DFT results

Th3P4-type Hf₃N₄, under uniaxial strain of -3% in the [110] direction | PET-OMAD-S (machine-learned potential) | strain energy per atom 12.18 meV/atom | longitudinal stress in uniaxial tension (+) or compression (−) -12.82 GPa
TaMoSi₂C₄ (P3m1, No. 156), at 4 gigapascals | HSE06 | calculated energy gap 0.00 eV
BSi₂As (I4̄2d, No. 122), at 3 gigapascals | vdW-DF3-opt2 | lowest zone-centre optic mode frequency (negative when imaginary) 143.2 cm-1
Ag₃In₂I₅ (C2/m, No. 12) | PBEsol (remark: without LO-TO splitting) | top zone-centre optical mode 152 cm-1
RbVSe₂ (I4̄m2, No. 119) | r2SCAN | compression modulus 33 GPa
beta-MoNi₄, biaxially strained by -1.5% in the (001) plane | LDA | calculated energy gap 0.00 eV; vs observed: unstrained MoNi4 (I4/m): band gap 0 eV (metallic, no gap)
Sr2Cd4AlInSi2 (C2) | HSE12 | calculated energy gap 0.00 eV
γ'-MoC (P6₃/mmc, No. 194), at 12 gigapascals | PBEsol+DMFT | largest lasting magnetic moment of any d shell in the paramagnetic regime 0.065 μ_B | largest instantaneous d-electron local moment 1.721 μ_B | mass enhancement m*/m 1.083
Zn₃Si₂GeP₆ (C2, No. 5) | PBEsol | compression modulus 90 GPa
Na₂H₂Cl₃F (Pm, No. 6) | r2SCAN | crystallographic density Dx 1.901 g/cc | mean distance to the closest neighbouring atom 1.724 Å | a-axis lattice constant 5.570 Å | cell length b 4.065 Å | length of lattice vector c 6.697 Å | lattice angle β of the conventional cell 93.24 degrees
CaNiAgSi2 (I-4m2) | HSE12s | volume 17.1 A^3/atom
Sr₂FeNbO₆ (Fm3̄m, No. 225) | PBEsol (remark: not the ground state; doubtful: two programs disagree under PBEsol) | magnetic moment 0.42 μ_B/atom
LiLa2AgO2Se2 (P-4m2) | PBEsol | mh* (harmonic average over directions) 0.499 m_0 | arithmetic mean of the Voigt and Reuss shear moduli 37.88 GPa | E_VRH 96.57 GPa | elastic stiffness constant C11 145.4 GPa | elastic stiffness constant C12 44.97 GPa
YRuPdSi₂ (I4̄m2, No. 119) | PET-OMat-S (machine-learned potential) | lowest zone-centre optic mode frequency (negative when imaginary) 128.2 cm-1
Sn2GeSe3 (P3m1), -1.6% biaxial strain in the (11-20) plane | LDA (VWN) | calculated energy gap 0.00 eV
AlB2-type HfB₂ | OFR2 | density of electronic states g(E) within roughly 0.4 eV on either side of the Fermi level 0.100 states/eV per atom